First-principles data

| formula | space group | system | functional | remark | result | measured |
|---|---|---|---|---|---|---|
| MnNiSn | F-43m | - | PET-OMat-S (machine-learned potential) | - | lowest optical phonon at the zone centre (negative if imaginary) 174.1 cm⁻¹ | - |
| MoW₂SiC₄ | P3m1, No. 156 | - | r²SCAN | - | calculated band gap 0.00 eV | - |
| IrTi₅ | P4/mmm, No. 123 | - | vdW-DF3-opt2 | doubtful: it includes the strain energy of another functional's geometry | energy of formation -0.32 eV per atom | - |
| ThMn2Si2 | I4/mmm | spins parallel | PBEsol | - | density of states within about 0.4 eV of the Fermi level 0.715 states/eV per atom; spin polarisation near the Fermi level -23.40 %; largest spin moment on one atom 1.651 μB | ThMn2Si2 (tetragonal, I4/mmm): ordered moment = 1.75 μB (for Mn) |
| Ba4PtP | P2/m | - | HSE06 | - | calculated band gap 0.00 eV | - |
| Au3Cu | P63/mmc | - | HSE06 | - | volume 16.3 Å³ per atom | Au3Cu (Pm-3m): volume = 15.76 Å³/atom (diffraction) |
| Sn₂In₃Cu₄Sb | P3m1, No. 156 | - | SevenNet-l3i5 (machine-learned potential) | - | volume 21.2 Å³ per atom | - |
| Al₅CoRh₄ | P4/mmm, No. 123 | - | SevenNet-0 (machine-learned potential) | - | shear modulus (Hill average) 47.05 GPa; Young's modulus (Hill average) 130.3 GPa; elastic constant C11 234.4 GPa; elastic constant C12 165.8 GPa; elastic constant C13 166.9 GPa; elastic constant C33 222.4 GPa | - |